First-principles data

Task: estimate the PBEsol result for Ti3Zr3Ge2Si [P-62m, #189] (remark: without LO-TO splitting).
Answer: top optical phonon 437 cm-1

Task: estimate the PBEsol result for AlYO3 [R-3, #148].
Answer: lowest optical phonon at the zone centre (negative if imaginary) 177.4 cm⁻¹, mean electronic relative permittivity 4.012, long-wavelength refractive index (mean over directions) 2.003 and birefringence (extraordinary less ordinary index) -0.041
Measurements on AlYO3 (Pnma) find a refractive index of 1.95 (single crystal, at 370 nm, Ce-activated) and a size of the birefringence of 0.017 (single crystal, at 589 nm). Measurements on AlYO3 (orthorhombic distorted perovskite (Pbnm), Pnma) find an electronic permittivity of 3.677 (single crystal, along a, 300 K, spectroscopic ellipsometry).

Task: estimate the evGW0@r2SCAN result for AgLi4Cl5 [R3m, #160].
Answer: computed smallest direct gap 5.508 eV

Task: estimate the HSE06+BSE result for VLaO4 [P4/nbm, #125] (at a pressure of 3 GPa) (remark: doubtful).
Answer: binding energy of the lowest direct exciton 1.238 eV, energy of the lowest bright exciton 3.579 eV and refractive index at 589 nm with excitons 2.252